With HSE06, we obtain for ZrIrP (space group Pnma, #62) a calculated band gap Eg of 0.00 eV.
With HSEsol, we obtain for Sn₅S₂I₆ (space group C2/m, #12) a calculated band gap Eg of 1.76 eV.
With HSE06, we obtain for K₄PtAu₂ (space group R3̄m, #166) an atomic volume of 36.7 Å³/atom.
Calculations on Mn₃AlC (space group Pm3̄m, #221) (spin-unpolarized) with r²SCAN yield a calculated density of 6.43 g/cm3, an E_coh per atom of 4.01 eV per atom and a N(EF) of 1.82 per eV per atom.
Calculations on MnAu (space group P4/mmm, #123) with r²SCAN yield a largest atom-resolved magnetic moment of 4.21 Bohr magnetons, a magnetic polarization J of 0.00 T, a magnitude of the spin polarization at the Fermi level of 0.0 % and an energy by which FM order is favored over the best competing order of -115 meV per magnetic atom. When it is measured, the ordered moment is 4.2 μB (body-centred tetragonal, c/a < 1, for Mn).
With r2SCAN+rVV10, we obtain for CIPSe (space group P3̄1c, #163) a formation energy from the elements of -0.29 eV per atom.
With r2SCAN+U, we obtain for MnFeO₃ (space group Cc, #9) an energy by which FM order is favored over the best competing order of -132.6 meV per magnetic atom.
Calculations on orthorhombic CaMoO₃ (double counting: following, kelvin: 600) with PBEsol+DMFT at 600 K, paramagnetic yield a charge gap of the paramagnetic DMFT solution of 0.0 eV, a DMFT mass enhancement of 3.0, a Sommerfeld coefficient γ per formula unit from DMFT of 30.5 mJ/(mol K²), a max. long-lived local moment mz (DMFT, PM phase) of 1.6 Bohr magnetons and a maximum DMFT instantaneous local moment √⟨m_z²⟩ of 2.17 Bohr magnetons.
Calculations on magnesium chromite (space group Fd3̄m, #227) with PET-OMat, Reuss's bound at 300 K, on a structure that the potential relaxed and DFT didn't yield a MLFF Reuss bound on the bulk modulus at T = 300 K of 158.6 GPa. Measurements on MgCr2O4 (Fd-3m) find a bulk modulus of 189 GPa (spinel).
With HSE06, we obtain for TlBF4 (space group F-43m) a calculated band gap Eg of 7.20 eV.
Calculations on Sr₂LuSbO₆ (space group I4/m, #87) with r²SCAN yield a calculated density of 6.86 g/cm3, an energy above the lowest-energy combination of other phases of 8 meV/atom and an E_coh per atom of 5.69 eV per atom. As measured, Sr2LuSbO6 (cubic, Fm-3m) has a density of 6.9 g/cm³.
With HSE06, we obtain for Ba2SnTcO6 (space group P4/mmm) a magnetic moment of 0.00 μB per atom.
Calculations on Ba2ScRuO6 (space group Fm-3m) (bands: r2scan) with r²SCAN yield an energy width W of the d bands nearest the Fermi level of 1.23 eV, a largest transfer integral within the frontier d-band manifold of 0.127 eV and a frontier d-level spread of 0.00 eV.
Calculations on Sr₃MnNb₂O₉ (space group P3̄m1, #164) with r2SCAN+U yield a largest atom-resolved magnetic moment of 4.14 Bohr magnetons, a magnetic polarization J of 0.00 T and an energy by which FM order is favored over the best competing order of -7 meV per magnetic atom.
With r2SCAN+U, we obtain for FeInO₃ (space group R3m, #160) an energy above the lowest-energy combination of other phases of 24 meV/atom.
With HSE06, we obtain for Ba₂HfSnO₆ (space group P4/mmm, #123) a calculated band gap Eg of 4.05 eV.
Calculations on RbLiBe₂As₂ (space group P3̄m1, #164) with r²SCAN yield a magnetic moment of 0.00 μB per atom.
With r²SCAN, we obtain for YMn₄Cu₄Al₄ (space group I4/mmm, #139) a magnetic moment of 0.00 μB per atom.
Calculations on Li₃Co₂H₉ (space group P3̄m1, #164) with r²SCAN yield a calculated density of 2.54 g/cm3 and an E_coh per atom of 2.77 eV per atom.
Calculations on cubic rubidium germanium bromide (space group Pm3̄m, #221) with rev-vdW-DF2 yield a magnetic moment of 0.00 μB per atom.
Calculations on NiMnO₂(OH)₂ (space group C2/m, #12) with r2SCAN+rVV10 yield a formation energy from the elements of -1.51 eV per atom.
With optB86b-vdW, we obtain for PaSe₂Cl (space group Pm, #6) a magnetic moment of 0.00 μB per atom.
With r2SCAN+U, we obtain for LiCoFe₄O₈ (space group F4̄3m, #216) a largest atom-resolved magnetic moment of 3.92 Bohr magnetons, a magnetic polarization J of 1.27 T, a magnitude of the spin polarization at the Fermi level of 100 % and an energy by which FM order is favored over the best competing order of -85.3 meV per magnetic atom.
Calculations on EuIrAl₃ (space group I4mm, #107) with r²SCAN yield an atomic volume of 19.8 Å³/atom.